1. orthorhombic Ni5PtFeMn (Immm): PET-OMat-S (machine-learned potential) formation energy -0.2 eV per atom
2. Pt4Ni2Ge3 (Amm2): DFT (PBE) formation energy -0.4 eV per atom
3. rhombohedral Ti2Zr2CN3 (R-3m): DFT-LDA (remark: doubtful: it includes the strain energy of another functional's geometry) formation energy -1.8 eV per atom
4. tetragonal Al3Mo (I4/mmm): DFT (PBEsol) formation energy -0.3 eV per atom
5. rhombohedral Mg2PCl (R3m): DFT (PBEsol) formation energy -0.8 eV per atom
6. tetragonal HfSnPb2O6 (P4/mmm): DFT (PBEsol) formation energy -2.0 eV per atom
7. Ag3Sb (Pmm2): r2SCAN meta-GGA (remark: doubtful: it includes the strain energy of another functional's geometry) formation energy 0.1 eV per atom [experiment: formation enthalpy = 0.841 kJ/mol (298.15 K, solid-state galvanic cell)]
8. monoclinic VTiNb2O8 (Cm): DFT-LDA formation energy -2.9 eV per atom
9. orthorhombic PbSi4CGe4 (Imm2): DFT (PBE) formation energy 0.3 eV per atom
10. InGaNAs (R3m): DFT (PBE) formation energy 0.1 eV per atom
11. trigonal Bi7AsTe4 (P3m1): r2SCAN+rVV10 (remark: doubtful: it includes the strain energy of another functional's geometry) formation energy -0.1 eV per atom
12. tetragonal OsMnMoZr (I-4m2): r2SCAN meta-GGA (remark: doubtful: it includes the strain energy of another functional's geometry) formation energy 0.0 eV per atom
13. orthorhombic Bi3GaIn2 (Imm2): r2SCAN meta-GGA (remark: doubtful: it includes the strain energy of another functional's geometry) formation energy 0.0 eV per atom
14. hexagonal Mo2NbCN2 (P-6m2): r2SCAN meta-GGA (remark: doubtful: it includes the strain energy of another functional's geometry) formation energy -0.7 eV per atom
15. tetragonal Ti3PdLa2O10 (I-4m2): DFT (PBEsol) formation energy -3.0 eV per atom
16. orthorhombic ordered Ta0.25Nb0.75Sb (Pmm2): DFT (PBE) formation energy -0.1 eV per atom
17. tetragonal TaAlCa2O6 (P4/mmm): DFT (PBE) (remark: doubtful: it includes the strain energy of another functional's geometry) formation energy -3.0 eV per atom
18. hexagonal AlTa6SiC4 (P-6m2): MACE-MPA-0 (machine-learned potential) formation energy -0.6 eV per atom
19. tetragonal NbRhBa3O7 (I4mm): WC (remark: doubtful: it includes the strain energy of another functional's geometry) formation energy -2.6 eV per atom
20. AuAsZr2O6 (P4/mmm): DFT (PBEsol) formation energy -1.8 eV per atom
21. tetragonal CrWO6 (P4/nmm): DFT (PBE) formation energy -1.7 eV per atom
22. orthorhombic CoMnF2Cl2 (Cmmm): DFT-LDA formation energy -1.4 eV per atom
23. rhombohedral ordered Ta1.5Nb1.5Ge (R32): MACE-MPA-0 (machine-learned potential) formation energy -0.3 eV per atom
24. tetragonal tungsten trisulphide (P4/nmm): PBE+D3(BJ) formation energy -0.1 eV per atom
25. Ti3V2S2Se8 (P3m1): PBE+D3(BJ) formation energy -1.0 eV per atom
26. trigonal TiZrS2Se2 (P3m1): MACE-MPA-0+D3(BJ) (machine-learned potential) formation energy -1.4 eV per atom
27. AlB2 (P6/mmm): DFT (PBEsol) formation energy -0.1 eV per atom [experiment: formation enthalpy = -16 kcal/mol (298 K)]
28. cubic ReAgS4 (Fd-3m): DFT (PBE) formation energy 0.0 eV per atom
29. SnSeTe, isolated sheet: DFT (PBE) formation energy 0.0 eV per atom
30. tetragonal RbTlH2 (P4/mmm): r2SCAN meta-GGA formation energy 0.2 eV per atom
31. HgPbSTe (P3m1): DFT (PBEsol) formation energy -0.2 eV per atom
32. La2Lu2N3F3 (Pm): SevenNet-l3i5+D3(BJ) (machine-learned potential) formation energy -2.6 eV per atom